With HSE06, we obtain for the (010) surface of Nb2Te3 (P21/m) (3.6 Å film) a computed lowest direct band-gap energy E_dir of 0.451 eV.
Calculations on the (010) surface of Ga5NPAs3 (Cm) (7.6 Å film) with HSE06 yield a computed lowest direct band-gap energy E_dir of 2.086 eV.
With HSE06, we obtain for a (112̄0)-oriented surface of Cs₅CuSb₂ (R3̄m, No. 166) (9.5 Å film) a computed lowest direct band-gap energy E_dir of 0.548 eV.
Calculations on Hf2Pt3S7Se3 (Cm) with HSE06+D3(BJ) yield a computed lowest direct band-gap energy E_dir of 1.371 eV and a hole eff. mass (directional harmonic avg.) of 0.346 m0.
Calculations on Na4SnSe4 (P-421c) with r2SCAN yield a computed lowest direct band-gap energy E_dir of 2.034 eV.
With HSE06, we obtain for a (100)-oriented surface of AgCuIn₂Se₄ (I4̄2m, No. 121) (14.8 Å film) a computed lowest direct band-gap energy E_dir of 0.871 eV. Experiment gives AgCuIn2Se4 (alloy, I-42d) a band gap of 1.14 eV (film, optical absorption).
With r2SCAN+D3(BJ), we obtain for a sheet of Ga2Se3 (C2/m) (1 layer) a computed lowest direct band-gap energy E_dir of 1.689 eV. In experiments on bulk Ga2Se3 (α, sphalerite, F-43m), the smallest direct gap is 2.1 eV.
Calculations on a (110)-oriented surface of LaNb₂O₆ (C2/m, No. 12) (14.7 Å film) with HSE06 yield a computed lowest direct band-gap energy E_dir of 1.556 eV.